First-principles data

ordered Si₀.₅Ge₀.₅ in #40, shear strain of +4.5% between the [001] and [010] directions by MACE-MPA-0 (machine-learned potential) (remark: without LO-TO splitting) → highest zone-center phonon frequency 404 cm-1; vs lab value: Si0.5Ge0.5 (diamond-type random alloy, Fd-3m): highest zone-centre phonon 490 cm⁻¹ (film, 300 K, Raman scattering)
alpha-germanium by DFT-PBEsol (remark: without LO-TO splitting) → highest zone-center phonon frequency 286 cm-1; vs lab value: highest zone-centre phonon 301 cm⁻¹ (diamond type, Raman scattering)